DFT results

compound  symmetry  system  functional  remark  result  measured
TiNb2Ga  P42/mmc  on the lattice of TiNb2Sn  PBEsol  -  density of electronic states g(E) within roughly 0.2 eV on either side of the Fermi level 1.485 states/eV per atom  -
SrZnO₂  R3̄m, No. 166  -  HSE06  -  mean atomic volume 19.0 Å³ per atom  SrZnO2 (Pnma): volume 13.90 Å³/atom (diffraction)
MgPb₂I₆  C2/m, No. 12  ε_[010] = +3%, uniaxial  rVV10  without LO-TO splitting  highest optical phonon frequency at Γ 206 1/cm  -
MnSiO₃  Pmma, No. 51  in the CuSiO₃ lattice  r2SCAN+rVV10  without LO-TO splitting  highest optical phonon frequency at Γ 1113 1/cm  -
CsCu₄S₃  P4/mmm, No. 123  -  PBEsol  -  mean atomic volume 18.0 Å³ per atom  -
CaBiO₂Cl  Cmcm, No. 63  -  r²SCAN  -  volumetric mass density 5.634 g/cm3; average nearest-neighbour interatomic distance 2.440 Å; lattice parameter along the a axis 5.594 Å; lattice parameter b 12.07 Å; lattice parameter c 5.527 Å; average nearest-neighbor distance at the 4-coordinate Ca site 2.314 Å  -
KLi4CuO2Se  P4/mmm  -  HSE06  -  calculated minimum vertical band gap 2.808 eV  -
Sb₄GaP₄As  Imm2, No. 44  -  PET-OMat-S (machine-learned potential)  -  lowest ω_opt(Γ) (< 0 if imaginary) -52.47 1/cm  -
ZrCrN  P4/nmm, No. 129  -  OFR2  -  E_form -1.21 eV atom⁻¹  -
Mg2Cd4ZnS7  R3m  -  r²SCAN  -  directionally averaged hole effective mass (harmonic mean) 0.574 mₑ  -
BaSrMgMoO₆  F4̄3m, No. 216  P = 15 GPa  r²SCAN  without LO-TO splitting  highest optical phonon frequency at Γ 888 1/cm  -
TaNbP₂  Pmm2, No. 25  -  LDA  -  E_form -1.06 eV atom⁻¹  -
KNaPH  P3m1, No. 156  -  HISS  -  calculated band-gap energy 2.17 eV  -
Hg₄S₂SeTe  C2/m, No. 12  in the Pb₄S₂SeTe lattice  r²SCAN  doubtful: a control may not isolate what it is meant to, or may not be quite as described  density of electronic states g(E) within roughly 0.2 eV on either side of the Fermi level 0.249 states/eV per atom  -
Fe₇Al₂  P3̄m1, No. 164  -  HSE12s  -  density of electronic states g(E) within roughly 0.2 eV on either side of the Fermi level 0.462 states/eV per atom; spin polarization near the Fermi level -49.23 %; largest local magnetic moment (spin contribution) 3.332 Bohr magnetons  -
SrMgO₂  P3₁21, No. 152  -  HSE06  -  effective mass of electrons 0.40 mₑ  -